Computed values

At the PBEsol level, the (10-10) surface of InAlO3 (P63/mmc) (11.3 Å film) shows a surface energy per unit area of 1.1 J/m².

At the PBEsol level, a 2D form of InGaSSe (remark: doubtful) shows a valence band maximum below the vacuum level of 6.4 eV.

At the HSE03 level, TiGe<sub>2</sub>O<sub>6</sub> (C222) (remark: doubtful: it includes the strain energy of another functional's geometry) shows a formation energy referenced to the P6222 phases of TiO<sub>2</sub> and GeO<sub>2</sub> of -18.01 meV atom⁻¹.

At the PBE level, the (11-20) surface of MgZnSe2 (P3m1) (4.1 Å film) shows a valence band maximum below the vacuum level of 6.1 eV.

At the revPBE level, Li substituting for Cd in CdS (I-4m2) (under +2% of biaxial strain in the (001) plane, 1 in 16) shows a theoretical largest energy gap near the Fermi level of 1.254 eV and a theoretical E<sub>gap</sub> (HOMO-LUMO) of 0.000 eV. When undoped CdS (P63mc) is measured, the band gap is 2.5 eV.

According to PBE, the cubic zinc telluride(110) surface (17.5 Å film) has an electron affinity χ of 3.8 eV. Experimentally, ZnTe (F-43m) has an electron affinity of 3.5 eV (300 K).

According to PBE0@PBE, brucite-type H<sub>2</sub>CdO<sub>2</sub> (under +1% of biaxial strain in the (0001) plane (on the ordered crystal's own axes)) has a theoretical largest energy gap near the Fermi level of 3.967 eV and a theoretical E<sub>gap</sub> (HOMO-LUMO) of 3.967 eV. In the lab, H2CdO2 (P-3m1) shows a band gap of 4.45 eV (nanostructure, 40 nm, optical absorption).

At the r²SCAN+rVV10 level, the hexagonal lanthanum oxide(0001) surface (12.4 Å film) shows an electron affinity χ of 1.4 eV. Experimentally, La2O3 (P-3m1) has an electron affinity of 1.9 eV.

According to r2SCAN, La<sub>6</sub>TiVO<sub>12</sub> (P-62m) has an average volume per atom of 20 Å^3/atom.

According to PBEsol, As substituting for S (site 5 of 5) in Zn6S5Se (P3m1) (1 in 20) has a substitutional energy of 2.5 eV.

At the PBEsol level, Rb<sub>3</sub>TlGa<sub>4</sub>Se<sub>4</sub>Te<sub>4</sub> (C222) shows a m<sub>h</sub>* (harmonic average over directions) of 0.672 m_0 and a formation energy referenced to the Fmmm phases of TlGaSeTe and RbGaSeTe of 2.301 meV atom⁻¹.

At the PET-OMat-S (machine-learned potential) level, the OsCoSb<sub>4</sub>(110) surface (P2/m) (5.6 Å film) shows a surface energy per unit area of 0.5 J/m².

According to PBEsol, the neutral Ti vacancy in ZrTiSi<sub>2</sub> (Pmc2<sub>1</sub>) (32-atom cell) has a mean outward relaxation of the nearest neighbours around the defect of -0.033 Å and a maximum change in position of a host atom of 0.071 Å.

At the PBEsol level, a neutral Te antisite on the Se site in a sheet of ScSbSeTe<sub>2</sub> (35-atom cell) (remark: doubtful) shows a valence band maximum below the vacuum level of 4.9 eV.

According to HSE06@PBE, the beta-silicon nitride(0001) surface (5.8 Å film) has a theoretical E<sub>g</sub> of 3.7 eV. As measured, bulk Si3N4 (c (cubic), Fd-3m) has a band gap of 4.8 eV.

According to HSE06@PBE, the CdZnSe<sub>2</sub>(11-20) surface (R3m) (8.3 Å film) has a theoretical E<sub>g</sub> (direct) of 2.424 eV. When bulk CdZnSe2 (alloy, F-43m) is measured, the band gap is 2.1 eV (experimental value quoted from Adachi's 2009 compilation).

According to LDA, the Ni<sub>2</sub>GeSi(100) surface (P2<sub>1</sub>) (9.1 Å film) has a N(E) within ~0.2 eV of E<sub>F</sub> of 0.359 states/eV per atom.

According to r2SCAN, LuRh<sub>3</sub>B<sub>2</sub> (P6/mmm) has a N(E) within ~0.4 eV of E<sub>F</sub> of 0.350 states/eV per atom.

At the PBE level, a neutral Lu vacancy in Lu2CdSe4 (Fd-3m) (28-atom cell, from the pure elements) (remark: doubtful: it includes the strain energy of another functional's geometry) shows an E<sub>f</sub> of 7.3 eV.

At the r²SCAN+rVV10 level, I substituting for Se (site 2 of 2) in Pd2Te2SeS (P3m1) (1 in 6) shows a N(E) within ~0.4 eV of E<sub>F</sub> of 0.430 states/eV per atom.

According to HSE06@PBE, germanium diselenide (Ibam) has a theoretical E<sub>g</sub> of 1.4 eV. Experiment gives GeSe2 (amorphous) an optical gap of 2.2 eV (optical absorption).

According to PBEsol+D3(BJ), a 2D form of 4H-tin disulfide (P6<sub>3</sub>mc) (2 layers) has a cleavage energy E<sub>cl</sub> of 0.6 J/m².

At the PBE+D3(BJ) level, the (100) surface of NaAlSi (P4/nmm) (12.3 Å film) shows a vacuum work function of 3.5 eV.

At the r2SCAN level, TiCoCuAl (Pmm2) shows an average volume per atom of 13 Å^3/atom.

According to r²SCAN+rVV10, Ga<sub>3</sub>Al<sub>2</sub>InN<sub>6</sub> (P31m) has a m<sub>h</sub>* (harmonic average over directions) of 0.528 m_0, a G<sub>VRH</sub> of 107.1 GPa, a Young's modulus (Voigt–Reuss–Hill average) of 271.4 GPa, a highest phonon frequency at q = 0 for the cell used in the calculation of 753.9 cm⁻¹, a VRH Poisson's ratio of 0.267 and an estimated Vickers hardness (empirical correlation) of 16.17 GPa.

At the HSE06@PBE level, a S substitutional on O (site 2 of 3) in β-lithium phosphate (1 in 16) shows a theoretical largest energy gap near the Fermi level of 6.356 eV and a theoretical E<sub>gap</sub> (HOMO-LUMO) of 6.356 eV. Experimentally, undoped Li3PO4 (Pnma) has an optical gap of 8.37 eV (single crystal, 78 K, optical absorption edge at K = 100 cm-1).

At the PBE0@PBE level, the GaAl<sub>2</sub>P<sub>3</sub>(010) surface (Imm2) (11.7 Å film) shows a valence band maximum below the vacuum level of 6.4 eV.

According to PBE, B substituting for C in TaC (F-43m) (1 in 16) has a substitutional energy of 1.1 eV.

At the PBEsol level, the sodium carbide(110) surface (I4<sub>1</sub>/acd) (11.9 Å film) shows a theoretical E<sub>g</sub> (direct) of 3.109 eV.

According to PBE+D4, As substituting for S in Ga4Se3S (P3m1) (1 in 4) (remark: doubtful: the moment doesn't fit the electron count, so bands are partly filled on this k-mesh) has a theoretical largest energy gap near the Fermi level of 0.482 eV and a theoretical E<sub>gap</sub> (HOMO-LUMO) of 0.000 eV.

At the PBE level, a 2D form of Hf<sub>2</sub>Zr<sub>2</sub>Se<sub>3</sub>S<sub>5</sub> shows an electron affinity χ of 5.2 eV.

According to PET-MAD-S 1.6 (machine-learned potential), the (010) surface of IrPtSi2 (P21/m) (8.9 Å film) has a surface energy per unit area of 1.9 J/m².